Computed values

Compound	Symmetry	Case	Method	Calculated VBM–CBM gap [eV]	experimental value
Hf3AuCu2	P4/mmm	-	TM	0.0	-
hexagonal KIF₂	P6₃/mmc	-1.5% biaxial strain in the (10-10) plane	HSE06	3.0	-
tetragonal Cu₂ZnPbTe₄	I4̄2m	-	PBEsol	0.0	-
orthorhombic La₂TaNb₃Au₄	C222	on the lattice of La2TaNb3Ir4	SG4	0.0	-
tetragonal NbAl₂Mn₃	P4/mmm	on the lattice of HfAl2Mn3	r²SCAN+rVV10	0.0	-
tetragonal AgCuIn₂Se₄	I4̄	+4.5% shear strain between [001] and [100]	HSE06	0.8	AgCuIn2Se4 (alloy, I-42d): band gap 1.09 eV (film, 300 K, optical transmission)
tetragonal LiRbNa₂S₂	P4mm	-	MS2	2.5	-
tetragonal RhCoP	P4/nmm	-	HSE06	0.0	-